monoclinic Hf2GaSi (P21/m, #11) by r²SCAN => interband contribution to ε_2 at 0.5 eV 24, interband contribution to ε_2 at 0.75 eV 21, interband contribution to ε_2 at 1 eV 21, interband contribution to ε_2 at 1.25 eV 20, interband contribution to ε_2 at 1.5 eV 18, interband contribution to ε_2 at 2 eV 18
monoclinic TlSr2YCl8 (P2/m, #10) by r2SCAN+rVV10 => atomic volume 31.6 Å3/atom
cubic Ca8N (Fm-3m, #225) by r²SCAN => atomic volume 35.7 Å3/atom
BaYNi2P2 (P-3m1) by r²SCAN => density of states at the Fermi energy 0.32 per eV per atom
rhombohedral LaAu4In3 (R-3m, #166) by r²SCAN => formation energy per atom -0.49 eV atom⁻¹
tetragonal Mo2Ni9Zn (P4/mmm, #123) by r²SCAN => real permittivity ε′ at 633 nm -6.3, Im(ε) at 633 nm 41
CaRuSi2 (P21/m) by r²SCAN => ħω_p 3.81 eV, rms band velocity at the Fermi level 5.18 ×10⁵ m/s, resistivity–mean free path product (ρλ) 18.6 ×10⁻¹⁶ Ω m², lowest free-carrier plasma energy 2.85 eV, plasma frequency along the direction where it is highest 4.43 eV, product of bulk resistivity and mean free path (ρ_0λ) along the optimal axis 14.6 ×10⁻¹⁶ Ω m²
Pr2ZnGeO6 (R-3) by r2SCAN shifted to the HSE06 gap => n_⊥c (λ = 589 nm) 2.10, refractive index along the c axis at 589 nm 2.04
orthorhombic Sr3MgIn (Cmcm, #63) by r²SCAN => orbital-resolved DOS at E_F for Sr 4d (eV⁻¹ per Sr atom) 0.60, orbital-resolved DOS at E_F for In 5s (eV⁻¹ per In atom) 0.017, orbital-resolved DOS at E_F for In 5p (eV⁻¹ per In atom) 0.89
tetragonal Pd4Cu3Si (I4/mmm, #139) by r²SCAN => absorption cross section per particle volume (C_abs/V) for a small sphere immersed in water, 400 to 700 nm 21 μm²/μm³, absorption cross section per particle volume (C_abs/V) for a small sphere immersed in water, 700 to 1350 nm 5.1 μm²/μm³
monoclinic LiCoF4 (P21/c, #14) by HSE06 => largest magnitude of the magnetisation integrated over one Co-centred atomic sphere 3.15 μB, largest magnitude of the magnetisation integrated over one F-centred atomic sphere 0.16 μB; vs experiment: ordered moment 3.62 μB (for Co, 2 K, neutron powder diffraction)
orthorhombic NaRhUSe3 (Cmcm, #63) by r²SCAN => density of states at the Fermi energy 0.39 per eV per atom